| Formula | Space group | Case | experimental value | Method | Theoretical E$_g$ [eV] |
|---|---|---|---|---|---|
| LaFI2 | R3m | - | - | r2SCAN+D3(BJ) | 3.04 |
| orthorhombic In$_3$Ga$_5$N$_5$As$_3$ | Pmm2 | - | - | HSE06 | 0.00 |
| monoclinic LaAg$_5$Te$_4$ | C2/m | - | - | HSE06 | 0.75 |
| orthorhombic Y$_2$SeO$_5$ | Aem2 | - | - | r2SCANh | 4.32 |
| rhombohedral NiBr$_3$ | R$\bar{3}$c | - | - | HSE12 | 0.00 |
| trigonal SrPb$_2$N$_2$ | P$\bar{3}$m1 | with the lattice vectors of SrCa$_2$N$_2$ | - | HSE06 | 0.45 |
| monoclinic MnTa$_2$Se$_4$ | C2/m | - | - | PBEsol+DMFT | 0.00 |
| TiNb2Mo3 | Cmmm | +0.75% biaxial strain in the (010) plane | - | AM05 | 0.00 |
| rhombohedral Sc$_3$InO$_6$ | R3 | with the lattice vectors of Sc$_3$VO$_6$ | - | AM05 | 4.31 |
| orthorhombic ScHfAu$_4$Si$_2$ | Amm2 | under biaxial strain of -0.8% in the (001) plane | - | r²SCAN | 0.00 |
| monoclinic Ba$_2$LaNbO$_6$ | C2/m | under uniaxial strain of +3% in the [010] direction | - | r²SCAN | 3.56 |
| monoclinic Ca$_5$Te$_4$Se | C2/m | - | - | GW (G₀W₀@r2SCAN) | 3.22 |
| monoclinic MgHg$_2$STe$_2$ | Cm | pressurized to 1 GPa | - | LDA | 0.00 |
| tetragonal KIn$_3$P$_2$Te$_2$ | P$\bar{4}$m2 | - | - | GGA-PBEsol | 0.22 |
| trigonal BaMn$_2$F$_6$ | P$\bar{3}$1m | with the lattice vectors of SrMn$_2$F$_6$ | - | HSE06 | 4.57 |
| ZnTe | P6422 | -2.4% biaxial strain in the (11-20) plane | unstrained ZnTe (F-43m): band gap = 2.26 eV | rSCAN | 0.87 |